P8S19 (#1); r2SCAN+D4; cell volume per atom 25 Å³/atom
FeAsO4 (#82); DFT (PBE); cell volume per atom 19 Å³/atom; vs expt.: FeAsO4 (P21/c): volume 12.36 Å³/atom (diffraction)
RbLaSe2 (#166); DFT (PBE); cell volume per atom 35 Å³/atom; vs expt.: volume 33.60 Å³/atom (153 K, diffraction)
LaCuGe (#194); DFT (PBE); enthalpy of formation -0.7 eV/atom
FeTaSe3 (#11); r2SCAN+rVV10; enthalpy of formation -0.7 eV/atom
LaAu (Pnma); DFT (r2SCAN); cell volume per atom 28 Å³/atom
Cs2PdAs2 (#63); HSEsol; calculated band gap 1.4 eV
Ra2SbBr (#166); HSEsol; calculated band gap 1.6 eV
Cs2UO2Br4 (#14); DFT (r2SCAN); total magnetic moment per atom 0.0 μB per atom
NbMoO4 (#109); r2SCAN+U; total magnetic moment per atom 0.0 μB per atom
FeO (I41/a); r2SCAN+U; theoretical density 5.80 g/cc; formation energy with respect to competing phases 15 meV/atom; vs expt.: FeO (Fm-3m): density 5.74 g/cm³
cubic Pt3Al; DFT (PBE); theoretical density 16.89 g/cc; formation energy with respect to competing phases 16 meV/atom; atomization energy per atom 5.69 eV/atom; Fermi-level density of states 0.75 per eV per atom; vs expt.: Pt3Al (phase not stated): density 17.453 g/cm³ (X-ray)
CsTaF6 (#194); hybrid DFT (HSE06); cell volume per atom 30 Å³/atom
Ca2MnGaO5 (Ima2); r2SCAN+U; total magnetic moment per atom 0.4 μB per atom
Li2NdCd (Fm-3m); DFT (r2SCAN); theoretical density 5.13 g/cc; formation energy with respect to competing phases 69 meV/atom; Fermi-level density of states 0.99 per eV per atom
LaMgAlO4 (#107); DFT (r2SCAN); cell volume per atom 12 Å³/atom
BaMg4GeSb2 (#123); HSEsol; cell volume per atom 27 Å³/atom
KMnGa2As (#129); PBE with spin-orbit coupling in second variation; orbital part of the moment on the most strongly magnetic atom with the Perdew-Burke-Ernzerhof functional 0.026 μ_B
GdPtSn (#216), compare: structure; DFT (LDA); DFT-LDA atomic volume 23.38 Å³/atom; LDA formation energy -1.005 eV/atom; maximum local magnetic moment (LDA) 7.00 μ_B
LiCr2As3 (#193); DFT (PBE); largest local moment 2.17 μ_B; saturation magnetisation μ_0M_s 0.49 T; absolute spin polarisation at the Fermi level 59 %; lowest energy among non-FM spin configurations, referenced to FM 40 meV per magnetic atom
PaZrAs2 (#166), spin polarization neglected; DFT (r2SCAN); B0 123 GPa
ScRu2Ga (#225); DFT (PBE); total magnetic moment per atom 0.0 μB per atom
NiMnI (P-3m1); r2SCAN+rVV10; theoretical density 6.12 g/cc; atomization energy per atom 3.53 eV/atom; Fermi-level density of states 0.328 per eV per atom
CaFe3N4 (#121); DFT (r2SCAN); total magnetic moment per atom 0.0 μB per atom